Calculated properties

When monoclinic MgZn3Se2TeS (space group Cm, #8) is calculated with PET-OMat-S (machine-learned potential), the bulk modulus B_0 is 51 GPa.
We ran PBEsol on cubic Ca4Cd3Ag (space group Im-3m, #229) and found that its bulk modulus B_0 is 37 GPa.
When tetragonal Ti2ZrCoRh2 (space group I4mm, #107) is calculated with MACE-MPA-0 (machine-learned potential), the bulk modulus B_0 is 163 GPa.
We ran PET-OMat-S (machine-learned potential) on CoRh4PtNi2 (space group Cm) and found that its bulk modulus B_0 is 198 GPa.
When rhombohedral Cs3Rb2CuBi2 (space group R-3m, #166) is calculated with r2SCAN, the bulk modulus B_0 is 14 GPa.
We ran PBEsol on rhombohedral Y2CSe (space group R-3m, #166) and found that its bulk modulus B_0 is 104 GPa.
When cubic Ni6SiGe (space group Fm-3m, #225) is calculated with r2SCAN, the bulk modulus B_0 is 225 GPa.
When Ir2CoZn (space group I-4m2) is calculated with PET-OMat-S (machine-learned potential), the bulk modulus B_0 is 235 GPa.
We ran MACE-MPA-0 (machine-learned potential) on orthorhombic Sc2WBiO8 (space group Cmmm, #65) and found that its bulk modulus B_0 is 150 GPa.
When tetragonal Y2CoAg (space group P4/mmm, #123) is calculated with MACE-MPA-0 (machine-learned potential), the bulk modulus B_0 is 69 GPa.
When rhombohedral GdNi3PdIn (space group R3m, #160) is calculated with SevenNet-0 (machine-learned potential), the bulk modulus B_0 is 119 GPa.
When Zr4Zn2In5 (space group P2/m) is calculated with PET-OMat-S (machine-learned potential), the bulk modulus B_0 is 86 GPa.
When orthorhombic V5Al (space group Cmmm, #65) is calculated with HSEsol, the bulk modulus B_0 is 196 GPa.
We ran WC on tetragonal PbTiO3 (remark: doubtful: it relaxed to a cell whose proportions differ from the given one's by over 8%) and found that its bulk modulus B_0 is 108 GPa. As measured, it has a bulk modulus of 81.56 GPa.
When ScPtIn2 (space group I4/mmm) is calculated with SevenNet-0 (machine-learned potential) (remark: doubtful: it relaxed to a cell whose proportions differ from the given one's by over 8%), the bulk modulus B_0 is 72 GPa.
We ran rVV10 on rhombohedral Sc3CF3 (space group R-3, #148) and found that its bulk modulus B_0 is 72 GPa.
We ran GFN1-xTB (tight binding) on monoclinic SnGeSi4N8 (space group Pm, #6) and found that its bulk modulus B_0 is 137 GPa.
We ran r2SCAN on cubic La3CSb (space group Pm-3m, #221) and found that its bulk modulus B_0 is 67 GPa.
When monoclinic ZrSe2 (space group C2/m, #12) is calculated with r2SCAN, the bulk modulus B_0 is 62 GPa.
When orthorhombic Sr4Cu4Bi3Sb (space group Imm2, #44) is calculated with r2SCAN, the bulk modulus B_0 is 48 GPa.
We ran r2SCAN on TaNbC (space group Pmc21) and found that its bulk modulus B_0 is 256 GPa.
When Cs2Rb2Na4Se3S (space group I4mm) is calculated with MACE-MPA-0 (machine-learned potential), the bulk modulus B_0 is 21 GPa.
When monoclinic SiO2 (space group C2/m, #12) is calculated with SevenNet-0 (machine-learned potential), the bulk modulus B_0 is 222 GPa. Experimentally, SiO2 (rutile type, P42/mnm) has a bulk modulus of 306 GPa (single crystal, Brillouin scattering).
When cubic Hf3ZrN (space group Pm-3m, #221) is calculated with SevenNet-0 (machine-learned potential), the bulk modulus B_0 is 196 GPa.